Computed values

* Ac2MgCd3Al4 (space group P-4m2): PBEsol volume 24 Å³ per atom
* Cu8 Li15 Mg1 Sn8 (space group F-43m): r2SCAN volume 15 Å³ per atom
* rhombohedral germanium selenide (space group R3m): r²SCAN+rVV10 volume 23 Å³ per atom; vs expt.: GeSe (Pnma): volume = 22.57 Å³/atom (diffraction)
* Be2 Se1 Te1 (space group I-42d): r²SCAN+rVV10 bulk modulus 70 GPa
* As4 Cu3 Mg2 Ta1 (space group P-42m): HSEsol calculated band gap 1.3 eV
* As4 Cd1 Ge2 Zn1 (space group I-4): r2SCAN formation energy -0.2 eV per atom
* Sb3 Sc4 Te1 (space group Cmmm): r²SCAN+rVV10 calculated band gap 0.0 eV
* calcium ferrate(IV) (space group P21/m), (101) facet: r2SCAN surface energy 0.5 J/m²
* Ag3 Mg1 (space group P63/mmc): r2SCAN shear modulus 30 GPa, Young's modulus 82 GPa
* Ba2 Hf1 O6 Ti1 (space group Fm-3m): G0W0@r²SCAN (with r²SCAN's spin-orbit coupling added) calculated least direct gap by G0W0 with spin-orbit coupling 4.32 eV, calculated excess of the least direct gap over the band gap by G0W0 with spin-orbit coupling 0.00 eV
* Ca6 Ge1 S12 Sn2 Sr3 (space group P3m1), wavelength: 580, thickness: 500, diameter: 5, bias: 0, gap: HSE06, bands: semilocal: a photodiode's simulation (drift-diffusion, with HSE06's gap and AMSET on r²SCAN's bands) photodiode bandwidth 26.62 GHz, quantum efficiency at 580 nm 100 %, bandwidth-efficiency product 26.51 GHz, saturation current density 3554.7 A/cm²
* Ge1 Ti2 (space group P-62m): r2SCAN bulk modulus 141 GPa